cadmium monoxide (space group P63/mmc, No. 194) | MS0 | calculated energy gap 0.00 eV; vs experimental value: CdO (Fm-3m): band gap 0.84 eV (100 K, thermoreflectance)
Mn6CN2 (space group P-31m, No. 162), at a pressure of 10 GPa | mBEEF | calculated energy gap 0.00 eV
C6H10N2O4 (space group Ibam, No. 72), at a pressure of 8 GPa | DD-r²SCANH | calculated energy gap 3.07 eV
MgHfYAg (space group P4mm) | HSE06 | calculated energy gap 0.00 eV
PbH4 (space group C2/c, No. 15), at a pressure of 2 GPa | PBE0 | calculated energy gap 5.09 eV
Ta2IrAl3 (space group P63/mmc, No. 194), at a pressure of 16 GPa | AM05 | calculated energy gap 0.00 eV
YMg2La (space group Fm-3m, No. 225) | PBEsol | calculated energy gap 0.00 eV
enargite-type copper selenophosphate | GW (G0W0@r²SCAN) (remark: doubtful: the result may owe much to the strain of another method's geometry) | calculated energy gap 0.65 eV; vs experimental value: band gap 1.35 eV (optical band gap)
Cu6SbVTe8 (space group P-4m2, No. 115) | HSE06 | calculated energy gap 0.00 eV
chalcopyrite silver aluminium diselenide, under uniaxial strain of +1% in the [001] direction, other dimensions fixed | HSE06 | calculated energy gap 2.30 eV; vs experimental value: unstrained AgAlSe2 (I-42d): band gap 2.7 eV (powder, diffuse reflectance)
HfV6P4 (space group P-6m2) | r2SCAN | calculated energy gap 0.00 eV
C4N5Se3 (space group P-1, No. 2), at a pressure of 4.5 GPa | r²SCAN+D3(BJ) | calculated energy gap 0.00 eV
SnCl3F3Si (space group C2/m) | DD-r²SCANH | calculated energy gap 6.56 eV
Ag2AuSb4 (space group C2/m), on the lattice of Ag2AuIn4 | HSE06 | calculated energy gap 0.00 eV
Zn2Al3 (space group P-3m1) | r²SCAN+D3(BJ)+SOC | calculated energy gap 0.00 eV
SnGeS2Se2 (space group Cm, No. 8), under biaxial strain of +2% in the (100) plane | AK13 | calculated energy gap 1.30 eV
Bi2SbS4 (space group Imma) | optB86b-vdW | calculated energy gap 0.00 eV
Sn3Pb3S2Te4 (space group Pm) | LAK | calculated energy gap 0.29 eV
Sn2TiSSe5 (space group P3m1, No. 156) | CAM-B3LYP | calculated energy gap 3.65 eV
AuCuFe2O4 (space group P-6m2, No. 187), under biaxial strain of +1.2% in the (0001) plane | SCAN+rVV10 | calculated energy gap 0.00 eV
Ag2Sb2SeS5 (space group Cm), at 3 GPa | PBEsol | calculated energy gap 0.00 eV
alpha-rhombohedral elemental boron, uniaxially strained by +0.8% along [11-20] | HSE06 | calculated energy gap 2.10 eV; vs experimental value: unstrained B (phase not stated): band gap 1.5 eV (300 K)
KAgTlAlS4 (space group I-4) | HSEsol | calculated energy gap 2.13 eV
LaCrC2 (space group Amm2, No. 38), at a pressure of 4 GPa | PBEsol+DMFT | calculated energy gap 0.00 eV